Within hybrid DFT (HSE06), a niobium-on-hafnium substitution in NiHfP in Pnma (1-in-8 replacement) is found to have a substitution energy of 0.56 eV.
A titanium-on-silicon substitution in Ta2Si (ditantalum silicide) in I4/mcm (1-in-8 replacement) was studied in DFT (r2SCAN), where its substitution energy equals 3.15 eV.
Within hybrid DFT (HSE06), the (11-20) face of PbMnTeO6 in P312 (slab thickness = 5.1 Å) (remark: not the ground state) is found to have a calculated energy band gap of 2.66 eV.
Within DFT (PBEsol), the (101) surface of Ba5Mg4In4 in C2/m (4.7 Å film) is found to have a work function of 2.39 eV.
Nb2S9 in P-1 was studied in r2SCAN+D3(BJ), where its enthalpy of formation equals -0.77 eV per atom.
Pd8MgCa3 in Cm was studied in r2SCAN+D3(BJ)-ATM, where its electronic DOS in a window of about ±0.4 eV centered on the Fermi energy equals 0.488 states/eV per atom.
Within r2SCAN+SOC, a neutral missing lanthanum atom (site 2 of 2) in CuLa6Se5 in C2/m (periodic cell with 36 atoms) is found to have an electronic DOS in a window of about ±0.4 eV centered on the Fermi energy of 0.621 states/eV per atom.
Within hybrid DFT (HSE06), the (110) face of cubic barium calcium tungstate (slab thickness = 5.9 Å) is found to have an ionisation energy of 5.76 eV.
Within hybrid DFT (HSE06), HgAg2SiSe3Te in Cm is found to have a calculated lowest direct bandgap of 0.872 eV.
The (110) face of Cu2NiIr in P4mm (slab thickness = 9.2 Å) was studied in DFT (PBEsol), where its surface energy σ equals 2.49 J/m^2.
An atomically thin sheet of gamma′-gallium selenide in R-3m (3 ML) was studied in HSE06+D3, where its calculated energy band gap equals 2.17 eV. Measurements on GaSe (P-6m2) find an optical gap of 2.4 eV (film, 2 layers, photoluminescence).
Within WC, a neutral N vacancy in CrTi3C3N in Cm (32-atom cell, from the pure elements) (remark: doubtful: it includes the strain energy of another functional's geometry) is found to have a formation energy of 2.01 eV.
Within DFT (r2SCAN), Sb substituting for Te in Cu2HgGeS3Te in Cm (1 in 4) is found to have a unit cell dimension a of 8.073 Å, a b-axis lattice constant of 7.972 Å, a c lattice constant of 6.718 Å, an average nearest-neighbor distance at the 4-coordinate dopant site of 2.591 Å and a change in average atomic volume of 0.025 %.
Within DFT (LDA), Cd4SeTe2S in Pm is found to have a bulk modulus of 51 GPa.
Within rVV10, neutral nitrogen in an interstitial position in TiZrTe4 in P2/m (periodic cell with 48 atoms) is found to have an electronic DOS in a window of about ±0.4 eV centered on the Fermi energy of 0.426 states/eV per atom.
Within DFT (PBEsol), a chlorine-on-tellurium substitution (site 2 of 2) in La8Ge3AsTe4 in R-3m (1-in-8 replacement) is found to have a substitution energy of -0.40 eV.